Simulation summary

Calculations on CaAl₄ (space group I4/mmm, tetragonal) with HISS yield a calculated band-gap energy of 0.00 eV.
Calculations on the (112̄0) surface of 2H-AlP (11.6 Å thick film) with DFT (r2SCAN) yield an ionization potential (IP) of 6.02 eV.
With r²SCAN+D3(BJ), we obtain for a sheet of NbWSnS6 (space group Cm) (1 layer) a work function Φ of 5.87 eV.
Calculations on BP (space group P42/mnm) with DFT (r2SCAN) yield a formation energy from the elements of -0.34 eV per atom. Experiment gives BP (phase not stated) a formation enthalpy of -27.6 kcal/mol (298 K, crystalline, fluorine bomb calorimetry).
Calculations on Ni3Ti-type ZrPd₃ with DFT (PBEsol) yield a V/N of 15.6 Å³ per atom. Measurements on it find a volume of 15.74 Å³/atom (diffraction).
Calculations on neutral vanadium on the molybdenum site in a sheet of MoVS₄ (36-site supercell) with DFT (PBEsol) yield a work function Φ of 6.00 eV.
Calculations on an Os_Fe center (next to 1 Fe, 7 Ru and 6 V) in V₂Ru₃Fe₃ (space group R3m, rhombohedral) (substitution level 1/12) with OFR2 (remark: doubtful: it includes the strain energy of another functional's geometry) yield a substitutional energy of 1.46 eV.
Calculations on the (100) surface of MgPb4Se5 (space group C2/m) (12.2 Å film) with optPBE-vdW yield an electron affinity (EA) of 3.58 eV.
Calculations on a sheet of ScIBr (space group P2₁/m, monoclinic) (number of layers: 3) with rVV10 yield a cleavage energy of 0.30 J/m².
With DFT (LDA), we obtain for a sheet of PtSSe (space group P3̄m1, trigonal) (layer count 1) (remark: doubtful) an ionization potential (IP) of 6.54 eV.
Calculations on a neutral Rh-on-Ir antisite in Mo2IrRh5 (space group Amm2) (32-atom cell) with SOGGA yield a DOS near EF (about ±0.4 eV) of 0.783 states/eV per atom.
With r²SCAN+D3(BJ), we obtain for TiPtS₃Te (space group Cm, monoclinic) a V/N of 20.8 Å³ per atom.
With hybrid DFT (HSE06), we obtain for the (100) surface of alpha-V₂O₅ (3.5 Å thick film) a calculated minimum direct band gap of 4.598 eV. In the lab, bulk V2O5 (Pmmn) shows a smallest direct gap of 2.3 eV (powder, diffuse reflectance).
Calculations on YPt₂Cu (space group I4/mmm, tetragonal) with DFT (r2SCAN) yield a DOS near EF (about ±0.2 eV) of 0.300 states/eV per atom and a Fermi velocity averaged over the Fermi surface of 7.012 10⁵ m/s.
With DFT (PBEsol), we obtain for Ru substituting for Ti in orthorhombic LaTiO3 (space group Pnma) (1 in 8) (remark: doubtful: two programs disagree under PBEsol) a DOS near EF (about ±0.4 eV) of 0.450 states/eV per atom, a total magnetization of the cell of 2.508 Bohr magnetons and a highest spin moment of any atom of 0.289 Bohr magnetons.
With PET-OMAD-S (machine-learned potential), we obtain for RhAsTe (space group P213) a formation energy from the elements of -0.49 eV per atom.
Calculations on the (110) surface of MnCo₂Al₃ (space group P4/mmm, tetragonal) (6.0 Å thick film) with DFT (r2SCAN) (remark: doubtful) yield a work function Φ of 4.83 eV.
With rVV10, we obtain for a Zn_In center (site 1 of 4) in In₄Ga₄Se₇Te (space group P1, triclinic) (substitution level 1/8) a substitutional energy of 0.31 eV.
With HSE03, we obtain for ScAgZn₄ (space group P6₃mc, hexagonal) a V/N of 16.4 Å³ per atom.
With DFT (PBEsol), we obtain for the (10-10) surface of Mn3Sn (space group P63/mmc) (9.3 Å film) (remark: doubtful) a surface energy γ of 1.27 J/m².
With hybrid DFT (HSE06), we obtain for BaHfAs₂ (space group C2/m, monoclinic) a V/N of 26.6 Å³ per atom.
Calculations on the (110) surface of RuIr5 (space group P4/mmm) (7.6 Å film) with DFT (r2SCAN) yield a surface energy γ of 3.24 J/m².
With DFT (r2SCAN), we obtain for the (110) surface of MgNbCo₂ (space group Fm3̄m, cubic) (10.6 Å thick film) a net spin moment of 0.37 μB per atom.
With hybrid DFT (HSE06), we obtain for NiZn₅ (space group Amm2, orthorhombic) a V/N of 13.6 Å³ per atom.